DFT results

1. LiSc2TaO6 [R3, No. 146], ε_biax = +0.75% in the (0001) plane: DFT-PBEsol cell volume per atom 11.5 Å^3/atom
2. W2Se5O [I4/mmm, No. 139]: DFT-PBEsol (remark: doubtful: the cell and its end members may not have kept one structure) alloy formation enthalpy from the Pm-3m parent compounds WO3 and WSe3 52.00 meV/atom
3. Cd2Hg2Se3S [C2, No. 5]: MACE-MPA-0+D3(BJ) (machine-learned potential) Voigt–Reuss–Hill shear modulus 10.85 GPa, E_VRH 30.20 GPa, maximum zone-centre vibrational frequency of the computational cell 251.3 cm⁻¹, alloy formation enthalpy from the I-42d parent compounds CdHgSe2 and CdHgS2 1.607 meV/atom, Poisson's ratio (Voigt–Reuss–Hill average) 0.391, polycrystalline P-wave velocity 3.046 km/s
4. NaSrScF6 [P312, No. 149]: DFT-PBEsol E_form -3.69 eV atom⁻¹
5. WMo2Ru2 [Fmm2, No. 42]: PBEsol+DMFT largest screened d-shell local moment in the paramagnetic phase 0.195 μB, maximum short-time (τ = 0) d-shell moment 1.742 μB, QP mass enhancement 1.201
6. Y2InSbO7 [Ama2]: DFT-r2SCAN cell volume per atom 12.9 Å^3/atom
7. AgCuZnSiSe4 [I-4, No. 82]: rev-vdW-DF2 (remark: doubtful: it includes the strain energy of another functional's geometry) E_form -0.34 eV atom⁻¹
8. Nb2ZnGa5 [Cmmm]: DFT-HSE06 DOS within ~0.2 eV of EF 0.234 states/eV per atom
9. Ir6Zn3AlGa2 [Immm, No. 71]: DFT-PBEsol B0 246 GPa
10. Ti4CN3 [Amm2, No. 38]: DFT-HSE06 E_form -1.18 eV atom⁻¹
11. SOI2 [P21/m], on the lattice of SOBr2: HSE06+D3(BJ) calculated smallest direct gap 1.813 eV
12. LaRuRhAs2 [I-4m2, No. 119]: DFT-PBEsol density 8.821 g cm⁻³, mean NN distance 2.588 Å, lattice constant a 4.067 Å, cell parameter along the c axis 11.22 Å, mean distance d_avg of the 16 nearest atoms from the La site 3.349 Å
13. Al2Y [I4/mmm, No. 139]: revTPSS cell volume per atom 20.7 Å^3/atom
14. TaIrSi [F-43m, No. 216]: RPA@r2SCAN E_form -0.71 eV atom⁻¹
15. Ti2Zn2Sn [Cmmm]: HSE03 cell volume per atom 16.7 Å^3/atom
16. FeCo2AlC [P4/mmm]: DFT-PBEsol elastic stiffness coefficient c13 125.3 GPa, elastic stiffness coefficient c33 520.4 GPa, elastic stiffness coefficient c44 121.3 GPa, maximum local spin moment 0.388 μB, Poisson's ratio (Voigt–Reuss–Hill average) 0.266, polycrystalline P-wave velocity 7.932 km/s
17. C15 ZrCr2: DFT-PBEsol cell volume per atom 14.6 Å^3/atom [expt.: volume 15.65 Å³/atom (diffraction)]
18. Si5C3 [R3m, No. 160], uniaxial strain ∥ [0001]: +2%: DFT-r2SCAN (remark: without LO-TO splitting) highest optical phonon frequency at Γ 789 cm⁻¹
19. Si13C [I-4m2, No. 119]: rVV10 DOS within ~0.4 eV of EF 0.050 states/eV per atom
20. TaVMoIr [F-43m, No. 216]: DFT-HSE06 calculated band-gap energy 0.00 eV
21. Cd2Si2BiAs3 [C2, No. 5]: r2SCAN+rVV10 calculated smallest direct gap 0.389 eV
22. MnPtSe4 [P-1]: rVV10 density 7.218 g cm⁻³, mean NN distance 2.523 Å, lattice constant a 3.716 Å, cell parameter along the b axis 6.408 Å, cell parameter along the c axis 6.590 Å, mean distance d_avg of the 3 nearest atoms from the Se site 2.541 Å
23. CsInMo2O8 [P-3m1, No. 164], at the lattice parameters of RbInMo2O8: DFT-HSE06 (remark: without LO-TO splitting) highest optical phonon frequency at Γ 1022 cm⁻¹
24. CsScCdCl6 [P312, No. 149]: DFT-PBEsol cell volume per atom 32.6 Å^3/atom
25. MgHf2Zn [P4mm, No. 99]: DFT-r2SCAN E_form -0.10 eV atom⁻¹
26. orthorhombic ZnGeN2 [Pna21], +0.75% biaxial strain in the (001) plane: DFT-r2SCAN calculated band-gap energy 2.26 eV [expt.: unstrained ZnGeN2 (orthorhombic, Pna21): band gap 3.3 eV]
27. Ca3Bi2 [P-3m1, No. 164]: DFT-PBEsol density 5.292 g cm⁻³, mean NN distance 3.204 Å, lattice constant a 5.310 Å, cell parameter along the c axis 6.916 Å, average distance from Ca to its 11 nearest neighbors 3.589 Å
28. La2YGa [P4/mmm, No. 123]: PET-OMAD-S (machine-learned potential) B0 47 GPa
29. NiCu4Al5 [P4/mmm, No. 123]: PET-OMat-S (machine-learned potential) cell volume per atom 12.9 Å^3/atom
30. Mn3ZnC [Pm-3m, No. 221], (110) biaxial strain, ε∥ = +2.4%, ε⊥ = 0: MS-B86bl DOS within ~0.2 eV of EF 0.419 states/eV per atom, spin polarization near EF -14.55 %, maximum local spin moment 3.374 μB, avg. in-plane stress (+ = tension) 6.274 GPa [expt.: unstrained Mn3ZnC (cubic, Pm-3m): ordered moment 1.6 μB (for Mn, ferromagnetic cubic phase, between 233 K and 380 K)]
31. La2Pd2SnAs [P-6m2, No. 187]: DFT-PBEsol cell volume per atom 23.4 Å^3/atom
32. Al3NAs2 [I-4m2, No. 119]: DFT-PBEsol lowest zone-centre optic mode frequency (negative when imaginary) 78.83 cm⁻¹, average lattice thermal conductivity at 300 K 17.22 W/mK, lattice thermal conductivity perpendicular to the c axis at 300 K 20.41 W/mK, direction-averaged lattice contribution to the thermal conductivity at 300 K with every element isotopically pure 17.22 W/mK